crystal & space group & system & functional & remark & result & observed \\
\hline
BiSbSeTe$_{2}$ & - & freestanding sheet & r2SCAN+D3(BJ) & doubtful & VBM depth below vacuum 5.29 eV & - \\
TaNbMo2S8 & Pm & 1 + 1 superlattice & r2SCAN+D3(BJ) & - & density of states N(E) averaged over approximately E$_{F}$ ± 0.4 eV 0.463 states/eV per atom & - \\
HfZrCN & P4/mmm & - & PBE & - & density of states N(E) averaged over approximately E$_{F}$ ± 0.4 eV 0.237 states/eV per atom & - \\
ordered AlP$_{0.5}$As$_{0.25}$Sb$_{0.25}$ & Cm & - & PBEsol & - & average distance from Al to its 4 nearest neighbors 2.469 angstrom & - \\
TiSi$_{2}$C$_{3}$ & P6$_{3}$mc & - & r2SCAN & - & a-axis lattice constant 3.146 angstrom; unit-cell edge length c 15.73 angstrom; D$_{calc}$ 3.449 g cm⁻³; average nearest-neighbor distance 1.912 angstrom; average distance from Ti to its 4 nearest neighbors 2.011 angstrom & - \\
cubic zirconium mononitride & - & - & LDA & - & density of states N(E) averaged over approximately E$_{F}$ ± 0.4 eV 0.317 states/eV per atom & - \\
HfSTe & - & freestanding sheet, parallel bilayer, S-on-S stacking & optB86b-vdW & doubtful & workfunction 4.80 eV & - \\
ordered AlSb$_{0.5}$As$_{0.5}$ & P$\bar{4}$m2 & 1:1 superlattice & PBE & - & conduction-band effective mass 0.11 m₀ & - \\
cubic BaTiO3 & Pm-3m & - & GW (G₀W₀@PBEsol) & - & calculated energy band gap 3.18 eV & band gap = 3.41 eV (thermal gap from high-temperature equilibrium conductivity (above 600 C), conductivity minimum vs PO2) \\
In$_{2}$EuGe$_{2}$ & P4mm & - & PBEsol & - & magnetic moment 1.38 μB/atom & - \\
MoZr$_{2}$HfC$_{2}$N$_{2}$ & Cm & 1:1 superlattice & r2SCAN & - & E$_{form}$ -0.88 eV/atom & - \\
ordered Mg$_{0.25}$Cd$_{0.75}$Se$_{0.5}$S$_{0.5}$ & P$\bar{4}$2m & 2:2 superlattice & PBE & - & calculated energy band gap 1.18 eV & - \\
LaSiGe & I$\bar{4}$m2 & 1:1 superlattice & r2SCAN & - & E$_{form}$ -0.71 eV/atom & - \\
Co3Ge2 & P-6m2 & - & r2SCAN+rVV10 & - & density of states N(E) averaged over approximately E$_{F}$ ± 0.4 eV 0.745 states/eV per atom; spin polarisation near the Fermi level -43.25 %; maximum local spin moment 1.235 μB & - \\
ordered VTa$_{0.5}$Nb$_{0.5}$O$_{4}$ & P$\bar{4}$m2 & 1:1 superlattice & PBEsol & - & calculated energy band gap 0.00 eV & - \\
VW$_{2}$TiC$_{2}$ & Pm & - & PBEsol & doubtful: it includes the strain energy of another functional's geometry & E$_{form}$ -0.42 eV/atom & - \\
MgCu2Sn & P63/mmc & - & PBE & - & volume per atom 17.0 Å3/atom & - \\
ordered AlSe$_{0.5}$S$_{0.5}$ & - & freestanding sheet, bilayer, 0° twist, Se at the hollow site & r2SCAN+D4 & - & VBM depth below vacuum 6.06 eV & - \\
ordered Mo$_{0.5}$W$_{0.5}$N & P3m1 & 2:2 superlattice & PBEsol & - & density of states N(E) averaged over approximately E$_{F}$ ± 0.4 eV 0.386 states/eV per atom & - \\
Co$_{2}$Sb$_{2}$PS & Pm & - & PBEsol & - & E$_{form}$ -0.42 eV/atom & - \\
PtCs$_{2}$C$_{2}$ & P$\bar{3}$m1 & - & PBEsol & - & E$_{form}$ -0.05 eV/atom & - \\
ordered CuTa$_{0.5}$Nb$_{0.5}$O$_{3}$ & R32 & 2:2 superlattice & LDA & - & E$_{form}$ -2.31 eV/atom & - \\
cubic perovskite caesium cadmium bromide & - & - & PET-OMAD-S (machine-learned potential) & - & volume per atom 33.0 Å3/atom & volume = 30.28 Å³/atom (diffraction) \\
MoSeTe & - & freestanding sheet, bilayer, parallel stacking, Te over Se & vdW-DF & - & interlayer binding energy of the bilayer 0.213 J/m² & - \\